First-principles data

Hf2NbC3 in P-3m1, +0.8% uniaxial strain along [0001] by DFT-HSE06 → calculated band gap 0.00 eV
MnCo7 in Fm-3m by DFT (LDA) → net moment 0.18 μB/atom
Mg<sub>2</sub>BC<sub>2</sub> in I4/mmm, No. 139 by DFT-PBEsol → volume 11.4 Å³/atom
BiInO2S in P4mm by DFT (LDA) → bulk modulus 98 GPa
LuCuSi in P6<sub>3</sub>mc, No. 186, +3% (0001) biaxial strain, out-of-plane dimension fixed by DFT-HSE06 (remark: without LO-TO splitting) → top optical phonon 278 cm-1
Rb<sub>2</sub>MgSiSe<sub>4</sub> in I-42m, No. 121, fixed Rb<sub>2</sub>MgSiS<sub>4</sub> cell by DFT-HSE06 (remark: without LO-TO splitting) → top optical phonon 441 cm-1
Hg<sub>3</sub>Mg<sub>3</sub>S<sub>5</sub>Te in P3m1, No. 156 by MACE-MPA-0 (machine-learned potential) → lowest optical phonon at the zone centre (negative if imaginary) 15.08 cm⁻¹
PbB<sub>2</sub>GeO<sub>6</sub> in R-3, No. 148 by DFT-r2SCAN (remark: without LO-TO splitting) → top optical phonon 1237 cm-1
NH4At in P-43m by PET-MAD-S 1.6 (machine-learned potential) → volume 14.7 Å³/atom
double perovskite LiLa<sub>2</sub>RuO<sub>6</sub> by DFT-HSE06 (remark: not the ground state) → volume 12.3 Å³/atom; vs experiment: volume = 12.20 Å³/atom (diffraction)
Sn<sub>3</sub>S<sub>2</sub>Se<sub>4</sub> in P-3m1, No. 164, biaxial ε<sub>∥</sub> = +4.5%, (0001) plane by rVV10 (remark: doubtful: it relaxed to a cell whose proportions differ from the given one's by over 8%) → lowest optical phonon at the zone centre (negative if imaginary) 22.80 cm⁻¹
In<sub>2</sub>SbTe in P4/mmm, No. 123 by rSCAN → calculated band gap 0.00 eV
PbGeO<sub>4</sub> in P2<sub>1</sub>/c, No. 14 by DFT-PBEsol → energy of formation -1.20 eV/atom
NiSnO<sub>2</sub> in P6<sub>3</sub>/mmc, No. 194 by DFT-r2SCAN (remark: not the ground state) → energy of formation -0.98 eV/atom
Ti<sub>2</sub>NbAl<sub>5</sub> in Pmmm, No. 47 by DFT-PBEsol → volume 15.8 Å³/atom
In<sub>3</sub>GaAlP<sub>5</sub> in R3m, No. 160 by DFT-HSE06 → calculated band gap 1.62 eV
Ga<sub>2</sub>Al<sub>5</sub>P<sub>7</sub> in Imm2, No. 44 by PET-OMat-S (machine-learned potential) → volume 20.9 Å³/atom
NaCaP in F-43m, No. 216 by DFT-r2SCAN → lattice constant a 6.762 Å, density 2.020 g/cm³, mean distance to the nearest neighbour 2.928 Å
Nb<sub>2</sub>WMo<sub>3</sub> in Cmm2, No. 35 by DFT-HSE06 (remark: doubtful: it includes the strain energy of another functional's geometry) → energy of formation -0.03 eV/atom
Cd<sub>2</sub>Hg<sub>3</sub>Zn<sub>3</sub>Te<sub>8</sub> in P3m1, No. 156 by optPBE-vdW → calculated band gap 0.00 eV
GeSe<sub>2</sub> in I4/mcm, No. 140, fixed PbSe<sub>2</sub> cell by DFT (LDA) → calculated band gap 0.00 eV; vs experiment: unstrained GeSe2 (amorphous, glass): optical gap = 2.24 eV (approximate)
Rb<sub>5</sub>KO<sub>2</sub>Te in P4/mmm, No. 123 by WC → calculated band gap 0.39 eV
TiNbAl<sub>2</sub> in Fm-3m, No. 225 by DFT-PBEsol → lowest optical phonon at the zone centre (negative if imaginary) 155.6 cm⁻¹
BaSrSn<sub>2</sub>Se<sub>4</sub> in P2/m, No. 10 by evGW0@r2SCAN → calculated smallest direct gap 1.642 eV
Co<sub>2</sub>ZnGe<sub>2</sub> in P-3m1, No. 164 by DFT-PBEsol (remark: without LO-TO splitting) → top optical phonon 298 cm-1
Hf<sub>2</sub>TaSe<sub>4</sub>Te<sub>2</sub> in P3m1, No. 156, [1-100] axis strained uniaxially by +0.5% by HSEsol+SOC → calculated band gap 0.00 eV
Ba2MgIn3 in Cm by DFT-r2SCAN → electron-phonon coupling constant λ 0.381, electrons' mean free path at 300 K 5.457 nm
Ba<sub>2</sub>PI in R-3m, No. 166 by DFT-PBEsol (remark: doubtful) → static permittivity 13.9
NaLiTiTeO<sub>6</sub> in R3, No. 146 by RS-DDH+SOC → calculated band gap 5.49 eV
Hf3TiRh4Bi4 in P-43m by DFT-r2SCAN → energy of formation -0.70 eV/atom
Sc<sub>2</sub>SeP in R-3m, No. 166 by AM05 → calculated band gap 0.00 eV
LaAlSeS in Pm, No. 6 by HISS → bulk modulus 67 GPa